Simulation summary

crystal; space group; system; theory; remark; result; expt.
VTaAs2Br2; -; two-dimensional (2D) nanosheet; DFT (PBEsol); -; "cell length a 3.378 angstrom; lattice parameter b 5.832 angstrom; nearest-neighbor distance averaged over all atoms 2.523 angstrom; out-of-plane distance between the outermost atoms 3.381 angstrom; mean interatomic distance between tantalum and its 6 nearest neighbouring atoms 2.606 angstrom"; -
NiPtSi; P31m; As substituting for Si (next to 6 Ni and 3 Pt), 1 in 9; PET-OMat-S (machine-learned potential); -; energy of substitution 1.22 eV; -
CuSi2N3; #36; (110) slab, 4.7 Å slab; DFT (r2SCAN); -; EA 2.46 eV; -
Al3AsSb2; #8; neutral Sb monovacancy, 30-atom simulation cell, with respect to the elemental phases; DFT (PBE); doubtful: it includes the strain energy of another functional's geometry; formation energy E_f 3.06 eV; -
Hg5Se2Te3; #8; -; DFT (PBE); -; computed energy separation between the highest filled and lowest empty states 0.000 eV; -
barium zirconium trisulfide (BaZrS3); #156; (11-20) slab, 8.9 Å slab; HSE06@PBE; -; computed direct band gap 2.783 eV; bulk BaZrS3 (orthorhombic perovskite, Pnma): band gap = 1.96 eV (single crystal, 80 K, photoluminescence)
barium strontium rhodium germanide BaSrRh4Ge4; #12; neutral native Rh interstitial, 30-atom simulation cell, with respect to the elemental phases; WC; doubtful: it includes the strain energy of another functional's geometry; formation energy E_f 1.57 eV; -
Zr2CN; #166; -; PET-OMat-S (machine-learned potential); -; average volume per atom 12.6 A^3/atom; -
SnSSe; #12; two-dimensional (2D) nanosheet, 3-layer; PBE0@PBE; -; ionization energy 7.05 eV; -
gallium niobium silicide GaNbSi2; #4; (001) slab, 15.0 Å slab; DFT (PBE); -; computed bandgap energy 0.00 eV; -
indium gallium nitride In2Ga3N5; #8; neutral N monovacancy (site 2 of 5), 30-atom simulation cell, with respect to the elemental phases; PET-OMat-S (machine-learned potential); -; formation energy E_f 2.17 eV; -
β-zirconium chloronitride; -; two-dimensional (2D) nanosheet, 2-layer; vdW-DF-cx; -; reciprocal of the direction-averaged inverse hole effective mass 1.490 m0; -
KIn4 intermetallic; #139; (100) slab, 4.9 Å slab; r2SCAN+D3(BJ); doubtful; average DOS within approximately ±0.2 eV of the Fermi level 0.393 states/eV per atom; -
LiSnTeSe; #160; substitutional Br impurity at the Se site, 25% Br substitution; DFT (PBEsol); -; average DOS within approximately ±0.4 eV of the Fermi level 0.354 states/eV per atom; -
gallium monophosphide (GaP); #156; substitutional Ru impurity at the Ga site, sublattice concentration 1/18; DFT (r2SCAN); doubtful; energy of substitution 1.77 eV; -
iron nickel boride FeNiB2; #38; (010) slab, 8.4 Å slab; DFT (LDA); -; vacuum work function 5.15 eV; -